Compound, Symmetry, Case, Theory, Remark, Result, experimental value
Co2Ni2SiGe, "Pm, No. 6", -, DFT (PBE), -, lattice constant a 5.070 Å; lattice constant b 3.746 Å; lattice constant c 7.160 Å; β of the conventional cell 90.19 °, -
Au2Mg, "I4/mmm, No. 139", -, DFT (r2SCAN), -, lattice constant a 3.436 Å, -
W2MoGe2Si4, "Cm, No. 8", "gallium atom occupying a silicon lattice site (next to 2 Ge, 3 Mo, 3 Si and 2 W), sublattice concentration 1/12", DFT (PBEsol), -, lattice constant a 8.604 Å; lattice constant b 3.235 Å; lattice constant c 9.716 Å; mean distance from the doped site to its 10 nearest neighbours 2.657 Å; change in volume per atom 0.583 %, -
MgO, "F-43m, No. 216", -, DFT (PBE), -, lattice constant a 4.607 Å, -
ZnS, "R3m, No. 160", -, DFT (PBEsol), -, lattice constant a 3.787 Å; lattice constant c 37.19 Å, "a = 3.82, c = 37.44 Å (12R, hexagonal axes)"
Cs4SnS4, "P-43m, No. 215", -, DFT (PBEsol), -, lattice constant a 6.925 Å; density 3.893 g/cm³; mean distance to the nearest neighbour 2.888 Å; mean distance from S to its nearest neighbour 2.414 Å, -
ScInAl2O6, "R3, No. 146", -, DFT (PBE), -, lattice constant a 5.155 Å; lattice constant c 13.43 Å, -
WGeSi, "I4mm, No. 107", "vanadium atom occupying a tungsten lattice site, 11.1% V substitution", DFT (PBEsol), -, lattice constant a 3.249 Å; lattice constant c 8.010 Å; mean distance from the doped site to its 10 nearest neighbours 2.633 Å; change in volume per atom -0.506 %, -
Sn2Mo2S7Se, "P3m1, No. 156", "rhenium atom occupying a molybdenum lattice site (site 1 of 2), 25% Re substitution", PBE+D3(BJ), -, lattice constant a 3.383 Å; lattice constant c 23.99 Å; mean distance from the doped site to its 6 nearest neighbours 2.415 Å; change in volume per atom 0.258 %, -
GaAl5Sb6, "P3m1, No. 156", "zinc atom occupying an aluminum lattice site (site 1 of 5), sublattice concentration 1/15", DFT (r2SCAN), -, lattice constant a 4.364 Å; lattice constant c 21.34 Å; mean distance from the doped site to its 4 nearest neighbours 2.636 Å; change in volume per atom -0.345 %, -
PbSrSn2O6, P4/mmm, -, DFT (PBEsol), -, lattice constant a 4.070 Å; lattice constant c 8.139 Å; density 7.738 g/cm³; mean distance to the nearest neighbour 2.200 Å; mean distance from Pb to its 12 nearest neighbours 2.895 Å, -
InS, -, two-dimensional (2D) nanosheet, DFT (PBEsol), -, lattice constant a 3.844 Å; height between the outermost atoms 5.153 Å, -
CuO, "P4_2/mmc, No. 131", -, DFT (r2SCAN), -, lattice constant a 2.899 Å; lattice constant c 5.134 Å; density 6.121 g/cm³; mean distance to the nearest neighbour 1.936 Å; shortest distance between two atoms 1.936 Å, "CuO (tenorite, C2/c): density = 6.5 g/cm³ (mineral specific gravity)"
TaNb2N3, "P-6m2, No. 187", "antimony atom occupying a niobium lattice site, sublattice concentration 1/8", DFT (PBE), -, lattice constant a 2.970 Å; lattice constant c 8.764 Å; mean distance from the doped site to its 6 nearest neighbours 2.387 Å; change in volume per atom 2.055 %, -
GaAlNAs, P3m1, "Si substituting for Ga (4-fold site), 1 in 8", DFT (PBEsol), -, lattice constant a 3.564 Å; lattice constant c 11.77 Å; mean distance from the doped site to its 4 nearest neighbours 2.295 Å; change in volume per atom -0.226 %, -
SnSiO4, Pc, -, DFT (r2SCAN), -, lattice constant a 5.236 Å; lattice constant b 5.303 Å; lattice constant c 9.075 Å, -
WSiC2, "P6_3mc, No. 186", -, DFT (PBEsol), -, lattice constant a 3.083 Å; lattice constant c 11.22 Å; density 8.483 g/cm³; mean distance to the nearest neighbour 1.931 Å; shortest distance between two atoms 1.870 Å, -
Zn5S4Se, "I-4, No. 82", "gallium atom occupying a zinc lattice site (next to 4 S), sublattice concentration 1/15", DFT (PBE), -, lattice constant a 8.750 Å; lattice constant c 5.532 Å; mean distance from the doped site to its 4 nearest neighbours 2.502 Å; change in volume per atom 1.609 %, -
Hf2Zr2N3, "R3m, No. 160", "carbon atom occupying a nitrogen lattice site (next to 6 Hf), sublattice concentration 1/12", DFT (PBEsol), -, lattice constant a 3.190 Å; lattice constant c 31.66 Å; mean distance from the doped site to its 6 nearest neighbours 2.250 Å; change in volume per atom 0.524 %, -
TiMoS2Te2, "P-6m2, No. 187", "phosphorus atom occupying a sulfur lattice site, sublattice concentration 1/8", rev-vdW-DF2, -, lattice constant a 3.326 Å; lattice constant c 13.33 Å; mean distance from the doped site to its 3 nearest neighbours 2.468 Å; change in volume per atom -1.033 %, -
Ba2CoO4, "Pnma, No. 62", "platinum atom occupying a cobalt lattice site, sublattice concentration 1/4", DFT (r2SCAN), not the ground state, lattice constant a 7.700 Å; lattice constant b 5.923 Å; lattice constant c 10.51 Å; mean distance from the doped site to its 4 nearest neighbours 1.929 Å; change in volume per atom 1.817 %, -
TaNbN2, Pmm2, "C substituting for N (next to 4 Nb and 2 Ta), 12.5% C", DFT (PBEsol), -, lattice constant a 2.859 Å; lattice constant b 2.941 Å; lattice constant c 5.097 Å; mean distance from the doped site to its 6 nearest neighbours 2.214 Å; change in volume per atom 0.574 %, -
Ru4GeSi3, R3, "Mn substituting for Ru (next to 1 Ge, 6 Ru and 6 Si), 1 in 16", DFT (PBEsol), -, lattice constant a 6.638 Å; lattice constant c 8.227 Å; mean distance from the doped site to its 13 nearest neighbours 2.662 Å; change in volume per atom -0.765 %, -
anatase TiO2, "I4_1/amd, No. 141", -, DFT (PBEsol), -, lattice constant a 3.773 Å; lattice constant c 9.564 Å; density 3.896 g/cm³; mean distance to the nearest neighbour 1.930 Å; shortest distance between two atoms 1.930 Å, "a = 3.784, c = 9.515 Å (anatase), density = 3.79 g/cm³ (anatase, single crystal)"
V2H, "I4_1/amd, No. 141", "nickel atom occupying a vanadium lattice site, 12.5% Ni substitution", DFT (PBEsol), -, lattice constant a 5.762 Å; lattice constant c 6.584 Å; mean distance from the doped site to its nearest neighbour 1.811 Å; change in volume per atom -2.200 %, -
Ag2PbO2, "C2/c, No. 15", "nitrogen atom occupying an oxygen lattice site, 12.5% N substitution", DFT (PBE), -, lattice constant a 8.810 Å; lattice constant b 9.187 Å; lattice constant c 6.220 Å; mean distance from the doped site to its 4 nearest neighbours 2.203 Å; change in volume per atom 0.304 %, -
NbWS4, Pm, -, PBE+D3(BJ), -, lattice constant a 6.198 Å; lattice constant b 3.227 Å; lattice constant c 11.06 Å; density 6.290 g/cm³; mean distance to the nearest neighbour 2.424 Å; β of the conventional cell 104.7 °, -
GaAs, "P3m1, No. 156", "manganese atom occupying a gallium lattice site, sublattice concentration 1/18", DFT (PBE), -, lattice constant a 4.059 Å; lattice constant c 6.705 Å; mean distance from the doped site to its 4 nearest neighbours 2.464 Å; change in volume per atom -0.176 %, -
In3AlP3As, "Cm, No. 8", -, DFT (PBE), -, lattice constant a 7.216 Å; lattice constant b 4.168 Å; lattice constant c 13.87 Å; density 4.359 g/cm³; mean distance to the nearest neighbour 2.533 Å; mean distance from In to its 4 nearest neighbours 2.579 Å, -
YSc2Al2N5, R3m, "C substituting for N (site 5 of 5), 20% C", DFT (PBE), -, lattice constant a 3.144 Å; lattice constant c 39.07 Å; mean distance from the doped site to its 6 nearest neighbours 2.382 Å; change in volume per atom 2.168 %, -
Ti2Co3Al3, "P-4m2, No. 115", -, DFT (PBE), -, lattice constant a 3.700 Å; lattice constant c 7.795 Å, -
Pt2CuAl, "P4/mmm, No. 123", -, DFT (PBE), -, lattice constant a 3.995 Å; lattice constant c 3.534 Å, -